Calculated properties

[r²SCAN+SOC] Ag2AuSb4 (C2/m), +1% biaxial strain in the (001) plane: DOS within ~0.2 eV of EF = 0.471 states/eV per atom
[SevenNet-l3i5 (machine-learned potential)] SrHfSb (I4/mmm): lowest optical phonon frequency at Γ (imaginary shown as negative) = 62.98 1/cm
[GGA-PBEsol] Co8Ge (I4/mmm): a = 7.399 Å, c-axis length = 3.488 Å, mass per unit volume = 9.463 g/cm^3, average nearest-neighbor distance ⟨dNN⟩ = 2.399 Å
[DFT-LDA] Zr2PtNiSi2 (R3m): mean atomic volume = 17.0 Å^3/atom
[rev-vdW-DF2] Mo2VTe6 (C2/m): E_f = -0.21 eV per atom
[HSE] GaAl4PAs4 (Imm2): calculated E_gap = 2.06 eV
[GGA-PBEsol] WCrPd6 (Pmm2), on the lattice of WCrNi6: DOS within ~0.4 eV of EF = 0.663 states/eV per atom, highest spin moment of any atom = 1.516 μB
[PBEsol+DMFT] ordered Hf1.5Ti0.5Cu (Amm2): calculated E_gap = 0.00 eV
[BLYP] Co3Ni2GeSi4 (Amm2) (remark: doubtful: it includes the strain energy of another functional's geometry): E_f = 0.09 eV per atom
[rVV10] C8H6BrN3O2 (P-1), +2.4% biaxial strain in the (001) plane: harmonic mean of the directional hole effective masses = 2.136 m0, E(ε) − E(0) = 1.057 meV atom⁻¹, avg. in-plane stress (+ = tension) = 0.569 GPa
[HSE] stannite-type CuMn2InSe4 (I-42m), +1% uniaxial strain along [110], other dimensions held: calculated E_gap = 1.86 eV
[rev-vdW-DF2] Sn2VSe5S (Cm): mean atomic volume = 24.1 Å^3/atom
[SevenNet-0+D3(BJ) (machine-learned potential)] CsCdCO3F (P-6m2): E_f = -1.75 eV per atom
[HSE] Hg2Ge2TeSe (P21/m): calculated E_gap = 0.00 eV
[r²SCAN] Mo2C (dimolybdenum carbide) (P-31m): mean atomic volume = 12.5 Å^3/atom
[PET-MAD-S 1.6 (machine-learned potential)] Ta2W3Mo2 (R-3m): lowest optical phonon frequency at Γ (imaginary shown as negative) = 116.5 1/cm
[SevenNet-0 (machine-learned potential)] Ba3In2O5Se (P4/mmm) (remark: without LO-TO splitting): highest optical phonon frequency at Γ = 625 1/cm
[r²SCAN] BaAl2Ga2O7 (P63/m), at 4.5 GPa: elastic stiffness coefficient c13 = 101.0 GPa, elastic stiffness coefficient c33 = 345.7 GPa, elastic stiffness coefficient c44 = 80.05 GPa, Poisson's ratio νH in the Hill approximation = 0.299, longitudinal acoustic velocity (polycrystalline average) = 7.503 km s⁻¹, transverse sound velocity vt of the polycrystalline aggregate = 4.019 km s⁻¹
[optB88-vdW] MnRu4Pb3 (I4/mmm): DOS within ~0.4 eV of EF = 0.682 states/eV per atom, highest spin moment of any atom = 3.431 μB
[PET-OMat-S (machine-learned potential)] PbZnSe2 (P4/mmm): elastic stiffness coefficient c44 = 17.26 GPa, Poisson's ratio νH in the Hill approximation = 0.285, longitudinal acoustic velocity (polycrystalline average) = 3.427 km s⁻¹, transverse sound velocity vt of the polycrystalline aggregate = 1.878 km s⁻¹, Debye temperature (elastic) = 212.1 K
[DFT-LDA] V2AlB2 (Cmmm), on the lattice of Mn2AlB2: DOS within ~0.2 eV of EF = 0.917 states/eV per atom, spin polarization around the Fermi energy = -0.03 %, highest spin moment of any atom = 0.091 μB
[HSE] MgYCu4 (F-43m): calculated E_gap = 0.00 eV
[HSE06+D3(BJ)] C6H8N2 (P21/c), at 6 GPa: calculated E_gap = 3.58 eV
[r²SCAN] ordered Hf0.75Zr0.25Se2 (R-3m): optical absorption threshold at 10 per micron = 1.830 eV, optical reflectance for 589 nm light = 45.41 %, index of refraction at 589 nm = 4.677, optical constant k at λ = 589 nm = 1.429, index of refraction at 193 nm = 2.127, optical constant k at λ = 193 nm = 1.751
[GGA-PBEsol] ordered CoGa0.2Al0.8 (P4/mmm): DOS within ~0.2 eV of EF = 0.502 states/eV per atom, Voigt–Reuss–Hill shear modulus = 114.8 GPa, aggregate Young's modulus Y (VRH) = 288.0 GPa, elastic stiffness coefficient c11 = 299.5 GPa, elastic stiffness coefficient c12 = 144.5 GPa, elastic stiffness coefficient c13 = 142.4 GPa
[GGA-PBEsol] Al7P4Sb3 (R3m): mean atomic volume = 24.0 Å^3/atom
[r²SCAN] MgTiRh4Zn2 (P4/mmm), P4/mmm order with 33% unlike pairs: a = 4.301 Å, c-axis length = 5.989 Å, mass per unit volume = 9.213 g/cm^3, average nearest-neighbor distance ⟨dNN⟩ = 2.612 Å
[GGA-PBEsol] Pu2Rh2In (P4/mbm): bulk modulus B0 = 118 GPa
[PET-MAD-S 1.6+D3(BJ) (machine-learned potential)] C4H15B11Br6Pb (P-1): lowest optical phonon frequency at Γ (imaginary shown as negative) = 19.41 1/cm
[DFT-LDA] C4N5S3 (P-1), at 1.5 GPa: mean atomic volume = 11.4 Å^3/atom [lab value: C4N5S3 (P-1) at ambient pressure: volume = 14.26 Å³/atom (293 K, diffraction)]
[GGA-PBEsol] ordered Mg0.5Cd0.5O (P4/nmm): elastic stiffness coefficient c33 = 224.6 GPa, elastic stiffness coefficient c44 = 66.20 GPa, Poisson's ratio νH in the Hill approximation = 0.305, longitudinal acoustic velocity (polycrystalline average) = 6.176 km s⁻¹, transverse sound velocity vt of the polycrystalline aggregate = 3.272 km s⁻¹, Debye temperature (elastic) = 484.0 K
[r²SCAN] NbRu2Al (P4/mmm), -0.5% biaxial strain in the (100) plane: DOS within ~0.2 eV of EF = 0.288 states/eV per atom, mean Fermi speed = 4.674 10⁵ m/s, E(ε) − E(0) = 1.181 meV atom⁻¹, avg. in-plane stress (+ = tension) = -2.333 GPa